formula & space group & system & theory & volume [A^3/atom] & measured \\
\hline
TiNi2B & Fm-3m & - & GGA-PBEsol & 10.3 & - \\
α-Zr & #194 & uniaxial strain ε = +2.4% along [11-20] & MEAM (force field) & 23.4 & unstrained Zr (P63/mmc): volume = 23.28 Å³/atom (diffraction) \\
CsCl-type AuZn & - & uniaxial strain ε = +1% along [111] & MACE-MPA-0 (machine-learned potential) & 16.2 & unstrained AuZn (Pm-3m): volume = 15.58 Å³/atom (diffraction) \\
beta-cristobalite SiO$_{2}$ & #122 & (110) biaxial strain, ε = -3% & GGA-PBEsol & 14.3 & unstrained SiO2 (P3221): volume = 12.55 Å³/atom (diffraction) \\
GaAl$_{2}$P$_{3}$ & #119 & uniaxial strain ε = +0.8% along [001] & GFN1-xTB (tight binding) & 21.8 & - \\
K$_{4}$ClF$_{3}$ & #221 & - & GGA-PBEsol & 22.3 & - \\
zinc-blende BP & F-43m & at 5 GPa & GGA-PBE & 11.4 & BP (F-43m) at ambient pressure: volume = 11.77 Å³/atom (diffraction) \\
CsAu & #221 & (110) biaxial strain, ε = +1.6% & AM05 & 37.9 & unstrained CsAu (Pm-3m): volume = 38.71 Å³/atom (diffraction) \\
CaCN$_{2}$ & #166 & (0001) biaxial strain, ε = +0.75% & GGA-PBEsol & 14.4 & unstrained CaCN2 (R-3m): volume = 14.54 Å³/atom (diffraction) \\
IrRhAl2 & P4/mmm & - & PET-OMAD-S (machine-learned potential) & 13.2 & - \\
B1 PbSe & - & - & GGA-PBE & 29.9 & volume = 28.71 Å³/atom (diffraction) \\
MgZnO$_{2}$ & #115 & - & MACE-MPA-0 (machine-learned potential) & 12.3 & - \\
TiAgCuAl & #99 & - & EAM (force field) & 16.1 & - \\
cubic ZnS & - & (001) biaxial strain, ε = +1.6% & GGA-PBEsol & 19.4 & unstrained ZnS (F-43m): volume = 20.51 Å³/atom (diffraction) \\
zinc-blende GaAs & - & at a pressure of 1.5 GPa & GGA-PBEsol & 22.2 & GaAs (F-43m) at ambient pressure: volume = 22.59 Å³/atom (diffraction) \\
3C-SiC & F-43m & - & r²SCAN & 10.3 & volume = 10.35 Å³/atom (diffraction) \\